Calculated properties

Formula	Symmetry	System	Functional	Remark	Result	expt.
hexagonal diamond elemental silicon	P6$_3$/mmc	biaxially strained by +0.75% in the (0001) plane	CAM-B3LYP	-	cell volume per atom 20.3 Å^3/atom	unstrained Si (Fd-3m): volume 20.02 Å³/atom (300 K, diffraction)
Ag3AuInSn	P3m1	on the lattice of Pd3AuInSn	DFT (LDA)	-	electronic density of states near the Fermi level (within about 0.2 eV) 0.314 states/eV per atom	-
ZnTa2O6	Imm2	-	DFT-HSE06	-	theoretical band-gap energy 4.47 eV	ZnTa2O6 (Pbcn): band gap 4.36 eV
orthorhombic TiAu$_5$	Cmmm	pressure: 20 GPa	EAM (force field)	-	cell volume per atom 15.6 Å^3/atom	-
Cd2Si2PSbAs2	C2	-	DFT-r2SCAN	-	cell volume per atom 24.7 Å^3/atom	-
monoclinic Ta$_5$W$_3$N$_8$	C2/m	-	rVV10	-	electronic density of states near the Fermi level (within about 0.4 eV) 0.363 states/eV per atom	-
Ba2YAsO6	Fm-3m	-	DFT-PBEsol	-	cell volume per atom 13.7 Å^3/atom	-
tetragonal MoRh$_3$Al$_2$	P4/mmm	-	DFT-HSE06	without LO-TO splitting	highest optical phonon frequency at Γ 396 cm-1	-
orthorhombic Sc$_2$S$_2$Te	Immm	-	evGW0@PBEsol	-	theoretical min. direct gap 2.664 eV	-
cubic Ti$_2$MoRu	Fm$\bar{3}$m	-	DFT-HSE06	-	electronic density of states near the Fermi level (within about 0.2 eV) 0.801 states/eV per atom; mean Fermi velocity ⟨v$_F$⟩ 5.430 10⁵ m/s	-
rhombohedral SrCaS$_2$	R$\bar{3}$m	-	DFT (LDA)	-	theoretical min. direct gap 2.841 eV	-
orthorhombic TaWB	Cmcm	-	optB86b-vdW	-	E$_{form}$ -0.55 eV per atom	-
cubic Si$_4$C$_3$Ge	P$\bar{4}$3m	-	DFT-PBEsol	doubtful	bulk resistivity at room temperature 39.7 micro-ohm cm	-
orthorhombic Ni$_5$Sb	Cmmm	-	DFT (LDA)	-	electronic density of states near the Fermi level (within about 0.2 eV) 1.228 states/eV per atom	-
Ti6PdAs2	P-62m	-	DFT-HSE06	-	theoretical band-gap energy 0.00 eV	-
KInTe2	I-4m2	-	vdW-DF3-opt1	-	E$_{form}$ -0.66 eV per atom	-
Ti2S2SeTe	P3m1	-	DFT-r2SCAN	doubtful: it includes the strain energy of another functional's geometry	E$_{form}$ -1.30 eV per atom	-
As2SnSe5	P1	-	r2SCAN+D3(BJ)	-	bulk modulus K 12 GPa	-
BaPdBi2O6	R3	-	DFT-PBEsol	-	modulus of rigidity (Hill average) 32.88 GPa; aggregate Young's modulus Y (VRH) 85.98 GPa; single-crystal elastic constant C11 150.1 GPa; single-crystal elastic constant C12 77.65 GPa; single-crystal elastic constant C13 40.79 GPa	-
indium monoantimonide-IV	Cmcm	[100] axis strained uniaxially by -1.2%	AM05	-	electronic density of states near the Fermi level (within about 0.4 eV) 0.373 states/eV per atom	-
rhombohedral Mg$_3$CdGe$_8$	R$\bar{3}$m	-	MACE-MPA-0 (machine-learned potential)	without LO-TO splitting	highest optical phonon frequency at Γ 214 cm-1	-
trigonal WMo$_2$Se$_2$Te$_4$	P3m1	biaxially strained by +2% in the (0001) plane	HISS	-	theoretical min. direct gap 0.600 eV	-
rutile-type iridium(IV) oxide	-	[001] axis strained uniaxially by -3%	DFT-PBEsol	-	electronic density of states near the Fermi level (within about 0.2 eV) 0.472 states/eV per atom; Drude plasma energy ħω_p averaged over directions 3.967 eV; ħω_p,ab 4.359 eV; bare c-axis plasma frequency ω$_p$,c 3.037 eV; direction-averaged resistivity scaling figure of merit (ρ$_{0λ}$) 11.81 10⁻¹⁶ Ω m²; (ρλ)_ab 10.21 10⁻¹⁶ Ω m²	-
orthorhombic TaNbP$_2$	Pmm2	-	optPBE-vdW	-	theoretical band-gap energy 0.00 eV	-